Formula & Symmetry & Case & measured & Functional & Remark & Result \\
\hline
tetragonal MgLa₂Cu₃Al₄ & No. 115 & - & - & HSE06 & - & elastic tensor component C44 52.12 GPa; Poisson's ratio νH in the Hill approximation 0.287; polycrystalline P-wave velocity 4.945 km/s; aggregate shear-wave velocity VS 2.702 km/s; θD from elastic constants 329.8 K \\
cubic FeIr₃ & No. 221 & - & - & r2SCAN & not the ground state; doubtful & elastic tensor component C44 290.5 GPa; Poisson's ratio νH in the Hill approximation 0.224; polycrystalline P-wave velocity 5.878 km/s; aggregate shear-wave velocity VS 3.506 km/s; θD from elastic constants 488.2 K \\
tetragonal MoPd₈ & No. 139 & - & - & MEAM (force field) & - & elastic tensor component C44 80.82 GPa; Poisson's ratio νH in the Hill approximation 0.378; polycrystalline P-wave velocity 4.895 km/s; aggregate shear-wave velocity VS 2.170 km/s; θD from elastic constants 297.4 K \\
hexagonal NaScTe₂ & No. 194 & - & - & SevenNet-0 (machine-learned potential) & - & elastic tensor component C44 9.07 GPa; Poisson's ratio νH in the Hill approximation 0.324; polycrystalline P-wave velocity 3.242 km/s; aggregate shear-wave velocity VS 1.655 km/s; θD from elastic constants 178.2 K \\
Zr2Ti2Mo3N7 & R3m & - & - & PET-OMat-S (machine-learned potential) & - & elastic tensor component C44 161.9 GPa; Poisson's ratio νH in the Hill approximation 0.328; polycrystalline P-wave velocity 7.380 km/s; aggregate shear-wave velocity VS 3.732 km/s; θD from elastic constants 568.4 K \\
hexagonal TiSe & No. 187 & constrained to the ZrSe lattice & - & PET-OMat-S (machine-learned potential) & - & elastic tensor component C44 55.35 GPa; Poisson's ratio νH in the Hill approximation 0.150; polycrystalline P-wave velocity 4.827 km/s; aggregate shear-wave velocity VS 3.098 km/s; θD from elastic constants 371.9 K \\
MoAg4 & I4/m & - & - & MACE-MPA-0 (machine-learned potential) & - & elastic tensor component C44 53.92 GPa; Poisson's ratio νH in the Hill approximation 0.340; polycrystalline P-wave velocity 3.851 km/s; aggregate shear-wave velocity VS 1.898 km/s; θD from elastic constants 244.6 K \\
hexagonal TlBi₂ & No. 191 & - & Debye temperature 104 K (hexagonal AlB2-type, ceramic, calorimetric, relaxation calorimetry) & SevenNet-0 (machine-learned potential) & - & elastic tensor component C44 4.49 GPa; Poisson's ratio νH in the Hill approximation 0.414; polycrystalline P-wave velocity 2.011 km/s; aggregate shear-wave velocity VS 0.768 km/s; θD from elastic constants 81.27 K \\
TaV2Mo2Si10 & I4/mmm & - & - & MACE-MPA-0 (machine-learned potential) & - & elastic tensor component C44 143.2 GPa; Poisson's ratio νH in the Hill approximation 0.238; polycrystalline P-wave velocity 8.149 km/s; aggregate shear-wave velocity VS 4.779 km/s; θD from elastic constants 663.4 K \\
tetragonal Ti₅W₄Al & No. 123 & - & - & SevenNet-l3i5 (machine-learned potential) & - & elastic tensor component C44 52.10 GPa; Poisson's ratio νH in the Hill approximation 0.378; polycrystalline P-wave velocity 4.728 km/s; aggregate shear-wave velocity VS 2.091 km/s; θD from elastic constants 278.7 K \\
CaMnWO6 & P312 & - & - & PBEsol & - & elastic tensor component C44 45.22 GPa; largest local magnetic moment (spin contribution) 2.692 Bohr magnetons; Poisson's ratio νH in the Hill approximation 0.298; polycrystalline P-wave velocity 5.713 km/s; aggregate shear-wave velocity VS 3.064 km/s; θD from elastic constants 442.5 K \\
hexagonal PtCu₆Ge & No. 187 & - & - & SevenNet-l3i5 (machine-learned potential) & - & elastic tensor component C44 32.33 GPa; Poisson's ratio νH in the Hill approximation 0.391; polycrystalline P-wave velocity 4.393 km/s; aggregate shear-wave velocity VS 1.861 km/s; θD from elastic constants 267.1 K \\